Simulation summary

With DFT-PBEsol, we obtain for LaAuSn (space group P6_3mc, hexagonal) a formation energy per atom of -0.9 eV per atom.

With HSE06+D3, we obtain for GeI3 (space group R-3, rhombohedral) (-3% equibiaxial strain in (10-10)) a c lattice constant of 22.75 Å, a ρ_calc of 4.226 g/cm³, a mean distance to the closest neighbouring atom of 2.496 Å, a shortest bond length from I to its first coordination sphere of 2.507 Å, a maximum first-shell I–neighbour separation r_max of 2.512 Å and an ε⊥ (normal to the (10-10) plane) of 1.472 %.

With RPA@r2SCAN, we obtain for CdHfSi2O7 (space group C2) a formation energy per atom of -3.0 eV per atom.

With GFN1-xTB (tight binding), we obtain for BAl3P2As2 (space group Cmm2) (remark: without LO-TO splitting) a highest optical phonon frequency at Γ of 499 cm^-1.

With HSE06+D3, we obtain for C16H8F6O6S2 (space group P-1, triclinic) (1.5 GPa) a lattice constant a of 5.683 Å, a lattice parameter b of 8.314 Å, a c lattice constant of 9.395 Å, a ρ_calc of 2.008 g/cm³, a mean distance to the closest neighbouring atom of 1.248 Å and a shortest bond length from H to its first coordination sphere of 1.078 Å. In the lab, C16H8F6O6S2 (P-1) shows a = 5.801, b = 8.592, c = 9.705 Å (single crystal, 100 K, single-crystal X-ray diffraction, on the paper's own axes).

With PBEsol+DMFT, we obtain for Zr2VS4Te2 (space group Cm) a maximum PM-phase persistent d-shell moment of 1.399 μ_B, a largest instantaneous d-shell moment m_inst of 2.134 μ_B and a mass enhancement m*/m of 2.180.

Calculations on zircon ScVO4 (under uniaxial strain of -1.2% in the [001] direction) with DFT-PBEsol yield an onset of the high-absorption region (α ≥ 10/μm) of 3.551 eV, a R at 589 nm of 19.35 %, a 589 nm refractive index of 2.571, an imaginary refractive index (589 nm) of 0.000, a 193 nm refractive index of 2.652 and an imaginary refractive index (193 nm) of 1.745.

With DFT-PBEsol, we obtain for TiPdSi2 (space group P4/mmm) (+2% biaxial strain in the (001) plane) (remark: doubtful) a ⟨vF⟩ of 4.229 10⁵ m/s.

Calculations on CoS (space group P42/mmc) with DFT-PBEsol yield a computed energy band gap of 0.0 eV.

Calculations on GaIn3N3As (space group P3m1, trigonal) with DFT (r2SCAN) yield a formation energy per atom of -0.1 eV per atom.

With DFT-PBEsol, we obtain for IrCu6 (space group R-3m, rhombohedral) (under uniaxial strain of -0.5% in the [0001] direction) an atomic volume of 12 A^3/atom.

Calculations on Yb2H3Br (space group P-3m1, trigonal) (with the lattice vectors of Eu2H3Br) with EV93 (remark: 4f levels left out) yield a computed energy band gap of 2.5 eV.

Calculations on Mn2FeInN (space group P4/mmm, tetragonal) with DFT-PBEsol yield a D(E) averaged from about 0.2 eV below to about 0.2 eV above EF of 0.884 states/eV per atom, a spin polarisation in the vicinity of the Fermi level of 1.16 %, a largest atomic spin magnetic moment of 1.351 μ_B, an E_MAE (easy axis > 0) of 0.058 meV atom⁻¹, an E_MCA/V (easy axis positive) of 0.831 MJ/m³ and an atomic orbital magnetic moment (most magnetic element) of 0.021 μ_B.

With DFT-PBEsol, we obtain for PbZn5S4Se2 (space group P3m1) a formation energy per atom of -0.7 eV per atom.

Calculations on Fe2CoB2 (space group Immm) with DFT (r2SCAN) yield a D(E) averaged from about 0.2 eV below to about 0.2 eV above EF of 0.593 states/eV per atom, a spin polarisation in the vicinity of the Fermi level of -60.28 % and a largest atomic spin magnetic moment of 2.308 μ_B.

Calculations on Nb5MoSn2 (space group P-4m2, tetragonal) (-3% equibiaxial strain in (001)) with PET-OMat-S (machine-learned potential) yield an atomic volume of 18 A^3/atom.